Simulation summary

Calculations on TiNbCN [P4/mmm, no. 123] with r2SCAN meta-GGA yield a volume of 10 Å³ per atom.
Calculations on Mg20Sb13 [P-3, no. 147] with r2SCAN+rVV10 (remark: with most of the surface rearranged) yield an elongation of the equilibrium shape of 1, a flatness of the equilibrium shape of 1.05, a mean surface energy of the equilibrium shape of 0.63 J/m², a formation energy of a 5 nm particle of -0.324 eV per atom and a sphericity of the equilibrium shape of 0.93.
Calculations on Y2TcRh5B2 [I4/mmm] with r2SCAN meta-GGA yield a formation energy of -0.7 eV per atom.
Calculations on LiMo3B8 [C2/m] with r2SCAN meta-GGA yield a formation energy of -0.4 eV per atom.
With r2SCAN+rVV10, we obtain for Ir2Te3S [P63mc, no. 186] a formation energy of -0.2 eV per atom.
Calculations on AlSi3C3N [P3m1, no. 156] with r2SCAN meta-GGA yield a density of 3.23 g/cm³, an energy above competing phases of 30 meV/atom and a cohesive energy of 6.25 eV/atom.
Calculations on InGa2O4F [R-3m, no. 166] with r2SCAN+rVV10 yield a calculated band gap of 2.5 eV.
Calculations on RuIr3Zn12 (0001) [P-6m2, no. 187] with r2SCAN meta-GGA yield a surface energy of 1.1 J/m².
Calculations on CsBaPd6Si2 [P6/mmm] with r2SCAN meta-GGA yield a volume of 25 Å³ per atom.
Calculations on Pt3Cd7 [R3, no. 146] with r2SCAN meta-GGA yield a density of 10.44 g/cm³, an energy above competing phases of 82 meV/atom, a cohesive energy of 2.72 eV/atom and a states at Fermi level of 0.37 per eV per atom.
With a hybrid's calculation of manganese's light (HSE06 ΔSCF on r2SCAN+U's structure, scaled to measurement), we obtain for warwickite MgScO(BO3) an energy of Mn²⁺'s emission of 1.87 eV.
With r2SCAN meta-GGA, we obtain for Cu2Zn7Se8 [Imm2, no. 44] a formation energy of -0.7 eV per atom.